| Compound | Symmetry | System | Functional | Magnetization M [μB/atom] | observed |
|---|---|---|---|---|---|
| Mn2 Si2 Y1 | #69 | - | r2SCAN | 0.89 | - |
| Al1 Ni7 | #139 | -0.75% (100) biaxial strain | r2SCAN | 0.47 | - |
| cubic perovskite SrFeO3 | Pm-3m | -3% biaxial strain in the (110) plane | r2SCAN | 0.74 | unstrained SrFeO3 (Pm-3m): saturation moment per atom = 0.7 μB (in a saturating field, 4 K, pulsed-field magnetization along [111]) |
| Fe1 Sb1 Zn1 | #129 | same cell size and shape as CuFeSb | r2SCAN | 0.93 | - |